formula	space group	case	experiment	functional	remark	result
Ni1 Pd2 Sb6	P-31m, no. 162	-	-	HSE	-	density of states within about 0.2 eV of the Fermi level 0.303 states/eV per atom
AgCu2Al4	I4mm	(100) surface, 6.9 Å film	-	v2-sregTM	doubtful: the cell's symmetry or starting geometry may have kept it from a lower structure	work function 4.1 eV
Fe2 Hf1 Si2	Pbcm, no. 57	(010) slab, t_film = 10.4 Å	-	GGA-PBEsol	doubtful	surface energy 2.6 J/m2
Ca3 In1 Pt8	Cm, no. 8	-	-	r²SCAN	-	density of states within about 0.4 eV of the Fermi level 0.430 states/eV per atom
Ir5 Mg1 Sc6	C2/m, no. 12	-	-	r²SCAN	-	density of states within about 0.4 eV of the Fermi level 0.338 states/eV per atom
As1 Bi1 Sr2 Zn1	Cmc21, no. 36	-	-	GGA-PBEsol	-	shear modulus (Hill average) 24.38 GPa; Young's modulus (Hill average) 59.70 GPa; Poisson's ratio (Hill average) 0.224; longitudinal speed of sound in a polycrystal 3.439 km/s; transverse speed of sound in a polycrystal 2.051 km/s; elastic Debye temperature 217.4 K
calcium monoaluminate	P21/m, no. 11	(010) slab, t_film = 5.7 Å	-	GGA-PBEsol	-	electron affinity 1.6 eV
As1 Ga3 In1 P3	R3m, no. 160	(11-20) slab, t_film = 9.9 Å	-	HSE	-	mean distance to the nearest neighbour 2.392 Å; distance between the film's outermost nuclei 9.121 Å; shortest distance between two atoms 2.315 Å
Cs5 F2 H4 K1	C2/m, no. 12	-	-	GGA-PBEsol	-	calculated band gap 2.7 eV
Hf3Zr3NiBi2	P31m	-	-	HSE	-	density of states within about 0.4 eV of the Fermi level 0.502 states/eV per atom
Ba3 Nb2 O9 Sr1	P-3m1, no. 164	lutetium replacing barium (LuBa) (12-fold site), site fraction 1/9	-	GGA-PBEsol	doubtful: the cell's symmetry or starting geometry may have kept it from a lower structure	substitution energy 1.5 eV
Hf1 O4 V1	C2/m, no. 12	sulfur replacing oxygen (S_O) (site 1 of 4), site fraction 1/24	-	r²SCAN	-	net spin moment of the cell 6 μB; largest spin moment on one atom 0.809 μB
MoReS2Te2	Imm2	-	-	GGA-PBEsol	-	density of states within about 0.4 eV of the Fermi level 0.421 states/eV per atom
TiBi2	Fddd	(010) surface, 5.1 Å film	-	HSE	-	density of states within about 0.2 eV of the Fermi level 0.489 states/eV per atom
NaO3	Imm2	(010) surface, 8.1 Å film	-	vdW-DF	-	calculated band gap 0.0 eV
Hf1 Ni2 Ru4 Sc5	I4/mmm, no. 139	-	-	MACE-MPA-0 (machine-learned potential)	-	shear modulus (Hill average) 66.02 GPa; Young's modulus (Hill average) 171.1 GPa; highest zone-centre vibration of the computed cell 258.7 cm⁻¹; energy of mixing from Sc3Ru2Ni and Hf3Ru2Ni in the P4/mmm structure -35.49 meV/atom; Poisson's ratio (Hill average) 0.296; longitudinal speed of sound in a polycrystal 5.413 km/s
MgSiO3 post-perovskite	Cmcm	Rh substituting for Mg, 1 in 12	undoped MgSiO3 (enstatite, Pbca): band gap = 8.8 eV (300 K, normal-incidence specular reflectance)	vdW-DF-cx	doubtful	calculated widest gap near the Fermi level 1.269 eV
LuFeNO	P4/mmm	(110) surface, 4.6 Å film	-	GGA-PBEsol	-	density of states within about 0.2 eV of the Fermi level 0.505 states/eV per atom; spin polarisation near the Fermi level -73.98 %; largest spin moment on one atom 3.359 μB
Cu1 Nb1 O3	P-1, no. 2	zinc replacing copper (ZnCu), site fraction 1/6	-	GGA-PBEsol	-	net spin moment of the cell 1 μB; largest spin moment on one atom 0.197 μB
Heusler ScNi2Ga	-	(110) slab, t_film = 8.4 Å	-	HSE	doubtful: it includes the strain energy of another functional's geometry	surface energy 1.4 J/m2
Nb2 O6 Sr1 Ta2	P4/mmm, no. 123	neutral missing oxygen atom (VO) (3-fold site), 33-atom cell, chemical potentials of the pure elements	-	GGA-PBEsol	-	defect formation energy 6.1 eV
B1 K2 Li1 O3	P1, no. 1	phosphorus replacing oxygen (PO) (site 3 of 3), site fraction 1/18	-	AK13	-	net spin moment of the cell 1 μB; largest spin moment on one atom 0.370 μB
elemental ruthenium	R-3m, no. 166	(0001) slab, t_film = 4.3 Å	bulk Ru (P63/mmc): band gap = 0 eV (a metal, no gap)	HSE	-	calculated band gap 0.0 eV
Y5In3	C2/c	-	-	WC	doubtful: the average over energy may be far from the value at the Fermi level itself, and can even change the other way	density of states within about 0.4 eV of the Fermi level 1.041 states/eV per atom
Ba5 Ca5 Sr2	C2/m, no. 12	lanthanum replacing strontium (LaSr), site fraction 1/6	-	r²SCAN+SOC	-	density of states within about 0.4 eV of the Fermi level 1.409 states/eV per atom
Ca2Ag	I4/mcm	(101) surface, 12.2 Å film	-	DFT-LDA	doubtful: it includes the strain energy of another functional's geometry	surface energy 0.8 J/m2
Cl6 Rb1 W1	R-3m, no. 166	-	-	SevenNet-0 (machine-learned potential)	doubtful: it relaxed to a cell whose proportions differ from the given one's by over 8%	volume 32 Å³/atom
As1 Ba1 Sb1	P21/m, no. 11	-	-	r²SCAN	doubtful	density of states within about 0.2 eV of the Fermi level 0.268 states/eV per atom
Ag2 Cu1 Sb1 Se4	I-42m, no. 121	lithium replacing silver (LiAg), site fraction 1/8	-	BEEF-vdW	-	substitution energy -1.8 eV
Ag2 In6 Sn1	Cm, no. 8	neutral tin-on-indium antisite (SnIn) (site 6 of 6), supercell of 27 atoms	-	r²SCAN+SOC	-	density of states within about 0.4 eV of the Fermi level 0.397 states/eV per atom
kesterite Cu2ZnGeS4	I-4	Ag substituting for Cu (site 1 of 2), 1 in 8	undoped Cu2ZnGeS4 (I-4): band gap = 2.25 eV (single crystal, spectroscopic ellipsometry at room temperature)	HSE	-	calculated widest gap near the Fermi level 1.938 eV; calculated gap between filled and empty levels 1.938 eV
FrPbF3	Pm-3m	Ge substituting for Pb, 1 in 7	-	r²SCAN	-	lattice constant a 4.804 Å; mean distance from the doped site to its 6 nearest neighbours 2.241 Å; change in volume per atom -3.073 %